First-principles data

Formula; Space group; System; measured; Theory; Result
tetragonal Ti2Ta5; I4/mmm, no. 139; -3.6% biaxial strain in the (100) plane; -; PBEsol; "DOS near E_F (about ±0.2 eV) 1.617 states/eV per atom; E(ε) − E(0) 28.46 meV/atom; average in-plane stress (tensile positive) -6.402 GPa"
monoclinic Mg2Ni2Ga3; C2/m, no. 12; -; -; TM; DOS near E_F (about ±0.2 eV) 0.302 states/eV per atom
Ni3Co; P63/mmc; +2.4% biaxial strain in the (0001) plane, other dimensions held; unstrained Ni3Co (alloy, Fm-3m): ordered moment 1.9 μB (for Co, neutron diffuse scattering); r2SCAN; "DOS near E_F (about ±0.2 eV) 1.304 states/eV per atom; spin polarization near E_F -78.19 %; largest local magnetic moment (spin contribution) 2.104 μ_B; E(ε) − E(0) 18.70 meV/atom; average in-plane stress (tensile positive) 11.15 GPa"
tetragonal Y2ScInN; P4/mmm, no. 123; -; -; PBEsol; "DOS near E_F (about ±0.2 eV) 0.436 states/eV per atom; arithmetic mean of the Voigt and Reuss shear moduli 73.62 GPa; E_Hill 177.2 GPa; elastic tensor component C11 207.4 GPa; elastic tensor component C12 35.99 GPa; elastic tensor component C13 54.54 GPa"